First-principles data

KNaTe (potassium sodium telluride) (P63/mmc) by r2SCAN => clamped-ion dielectric permittivity ε(∞) 4.17
Pt-Hg compound PtHg (P4/mmm) by isotropic Eliashberg theory in r2SCAN => isotropic Eliashberg T_c (r2SCAN) 0.0 K
Ca2BiCl (calcium bismuth chloride) (R-3m) by HSE06 => calculated band gap 0.98 eV
TaH2 (tantalum hydride) (Fm-3m) by PBEsol with the coupling to phonons => electronic heat capacity coefficient γ_el 4.11 mJ/(mol K²)
K1 S2 Sb1 (C2/c) by r2SCAN+rVV10 => CBM effective mass 0.61 m₀
La3SnN (lanthanum tin nitride) (Pm-3m) by PBEsol => intrinsic resistivity at 300 K 39.8 μΩ-cm
γ-TiAl (P4/mmm) by PBEsol, quasi-harmonic to first order => orientationally averaged linear TEC α at T = 300 K (GGA-PBEsol) 9.5 10⁻⁶/K, average linear thermal expansion coefficient from 300 to 1000 K calculated with PBEsol 10.5 10⁻⁶/K, PBEsol Grüneisen parameter γ at 300 K 1.41 [observed: TiAl (L1_0, P4/mmm): linear thermal expansion coefficient = 11 10⁻⁶/K]
LiMgSb (lithium magnesium antimonide) (F-43m) by HSE06+D3 => calculated minimum direct band gap 2.88 eV, density 3.74 g/cm^3, E_compound − E_competing phases -46 meV atom⁻¹
Na2 O3 Si1 (Cmc21) by HSE06 => static relative permittivity 5.4
KGaSi (potassium gallium silicide) (P63/mmc) by r2SCAN+rVV10 => V/N 26.6 Å^3/atom
Cs2PbO3 (cesium lead oxide) (Cmcm) by HSE06 => ΔH_f -1.14 eV/atom
antiperovskite Sc3InN (Pm-3m) by PBEsol => maximum-to-minimum directional resistivity ratio 1.00, ρ_el-ph (T = 300 K, lowest-resistivity direction) 19.54 μΩ-cm, electrical resistivity of a square nanowire 8 nm wide at 300 K 44.4 μΩ-cm, τ_Drude(300 K) 28.4 fs, DFT-PBEsol intraband plasma frequency 2.97 eV, resistivity due to phonon scattering at 77 K, calculated with Ziman's formula 1.46 μΩ-cm
SmPt2Si2 (samarium platinum silicide) (P4/nmm), (102) slab by r2SCAN => specific surface energy 1.53 J/m^2
Ca2SbCl (R-3m) by HSE06 => calculated minimum direct band gap 1.43 eV
KZnSb (potassium zinc antimonide) (P63/mmc) by DD-RSH-CAM with spin-orbit coupling => calculated difference between the lowest direct and fundamental band gaps (E_dir − E_g) in DD-RSH-CAM 0.00 eV
ZrAs (Fm-3m) by PBEsol, at 300 K with vibrations => vibrationally corrected PBEsol equilibrium volume at 300 K 19.91 Å^3/atom [observed: ZrAs (P63/mmc): volume = 20.16 Å³/atom (diffraction)]
alpha-HfNBr by r2SCAN+D4 (remark: or more) => electron effective mass in the heaviest direction 50 m₀, highest hole effective mass in any crystal direction 50 m₀
KTlSe2 (potassium thallium selenide) (R-3m) by HSE06 => calculated minimum direct band gap 1.01 eV
CaPtSi (calcium platinum silicide) (P213) by r2SCAN, from the Fermi surface => ⟨ħω_p⟩ 2.85 eV
Ba-Pt-Al compound BaPtAl3 (I4mm) by r2SCAN => calculated band gap 0.00 eV
K2PbO3 (potassium lead oxide) (Cmc21) by a fit to the RPA's screening (on r2SCAN's bands) => range-separation parameter μ 1.28 Å⁻¹
NaZnP (sodium zinc phosphide) (P4/nmm), temperature: 300 by Boltzmann equation in r2SCAN => mean phonon thermal conductivity at 300 K calculated with the r2SCAN functional 3.14 W/m-K
LiSbF6 (Fm-3m) by r2SCAN => calculated minimum direct band gap 6.10 eV
Cs2LiLuI6 (cesium lithium lutetium iodide) (Fm-3m) by r2SCAN, harmonic => minimum optical phonon frequency at q = 0 (r2SCAN, imaginary given as negative) -11 cm⁻¹, r2SCAN maximum zone-center phonon frequency without the nonanalytic correction 167 cm⁻¹, ω_min at cell-doubling q-points (r2SCAN, negative if imaginary) -9 cm⁻¹, r²SCAN minimum phonon frequency (negative if imaginary, otherwise set to 0) -11 cm⁻¹, maximum phonon frequency (r2SCAN) 196 cm⁻¹, ω_tilt of the octahedra in r2SCAN (< 0 if imaginary) -11 cm⁻¹
cubic K2LiAlF6 (Fm-3m) by HSE06 => calculated band gap 10.22 eV
Ba-Pt-In compound BaPtIn3 (I4mm) by r2SCAN => magnetic moment per atom 0.00 μB per atom
YOI (P4/nmm) by r2SCAN+D4 => DOS effective mass of electrons m_de 6.00 m₀, smallest splitting between the lowest and next conduction bands near the conduction band minimum 0.00 eV, electron effective mass in the lightest direction 1.29 m₀, electron effective mass in the heaviest direction 2.29 m₀, splitting between the lowest and next conduction bands at the conduction band minimum 0.01 eV, DOS effective mass m_d* for holes 3.88 m₀
Sr2BiI (strontium bismuth iodide) (R-3m) by r2SCAN+rVV10 => ΔH_f -1.47 eV/atom
Ni2TiAl (Fm-3m) by PBEsol => density 6.45 g/cm^3, DOS(E_F) 0.88 per eV per atom [observed: density = 6.38 g/cm³ (DO3)]
half-Heusler LiCdSb (331) surface by r2SCAN+rVV10 => specific surface energy 0.55 J/m^2
I1 Sb1 Sr2 (R-3m) by r2SCAN => clamped-ion dielectric permittivity ε(∞) 5.75
chalcopyrite BeSnAs2 (I-42d), start: r²SCAN by GW (G₀W₀@r2SCAN) => calculated band gap 1.53 eV